First-principles data

We ran r2SCAN on tetragonal ordered Sn2.5Ge0.5C2 (space group No. 82) (remark: without LO-TO splitting) and found that its highest optical phonon frequency at Γ is 600 cm-1.
When TaNb3Se2 (space group P4mm) (+3% biaxial strain in the (001) plane) is calculated with r2SCAN+D3(BJ) (remark: without LO-TO splitting), the highest optical phonon frequency at Γ is 260 cm-1.
When hP12-tungsten diboride is calculated with r2SCAN (remark: without LO-TO splitting), the highest optical phonon frequency at Γ is 911 cm-1.
When cubic Tl4AsBi3 (space group No. 215) is calculated with SevenNet-0 (machine-learned potential) (remark: without LO-TO splitting), the highest optical phonon frequency at Γ is 155 cm-1.
Experimentally, unstrained HfS2 (1T, P-3m1) has a highest zone-centre phonon of 337.4 cm⁻¹ (single crystal, 300 K, Raman scattering). When 1T-hafnium disulphide (+1.5% biaxial strain in the (0001) plane, other dimensions held) is calculated with PET-OMat-S+D3(BJ) (machine-learned potential) (remark: without LO-TO splitting), the highest optical phonon frequency at Γ is 328 cm-1.
We ran r2SCAN on orthorhombic ordered Hf0.5Ti0.5Nb4 (space group No. 65) (remark: without LO-TO splitting) and found that its highest optical phonon frequency at Γ is 217 cm-1.
We ran PBEsol on CoNi3Ag2 (space group P2/m) (on the lattice of CoNi3Cu2) (remark: without LO-TO splitting) and found that its highest optical phonon frequency at Γ is 370 cm-1.
We ran MACE-MPA-0 (machine-learned potential) on rhombohedral Au2ZnSb (space group No. 160) (remark: without LO-TO splitting) and found that its highest optical phonon frequency at Γ is 136 cm-1.
When orthorhombic Ru2ZnAl3 (space group No. 65) is calculated with PET-OMAD-S (machine-learned potential) (remark: without LO-TO splitting), the highest optical phonon frequency at Γ is 375 cm-1.
When monoclinic ordered BBr0.5I2.5 (space group No. 6) (at 2 GPa) is calculated with r2SCAN+D3(BJ) (remark: without LO-TO splitting), the highest optical phonon frequency at Γ is 755 cm-1.
When monoclinic Cd2HgSeTe2 (space group No. 8) is calculated with PBEsol (remark: without LO-TO splitting), the highest optical phonon frequency at Γ is 176 cm-1.
When Nb2Pb (space group I4/mmm) is calculated with PBEsol (remark: without LO-TO splitting), the highest optical phonon frequency at Γ is 205 cm-1.
We ran HSE06 on orthorhombic Pb2CuS3 (space group No. 71) (remark: without LO-TO splitting) and found that its highest optical phonon frequency at Γ is 318 cm-1.
We ran r2SCAN on hexagonal ordered Zn0.25Mg0.75 (space group No. 187) (remark: without LO-TO splitting) and found that its highest optical phonon frequency at Γ is 262 cm-1.
When tetragonal IrCu8 (space group No. 139) (-1.5% uniaxial strain along [110]) is calculated with PET-MAD-S 1.6 (machine-learned potential) (remark: without LO-TO splitting), the highest optical phonon frequency at Γ is 235 cm-1.
We ran LDA on hexagonal ZrGa2 (space group No. 191) (+3% shear strain between [0001] and [11-20]) (remark: without LO-TO splitting) and found that its highest optical phonon frequency at Γ is 310 cm-1.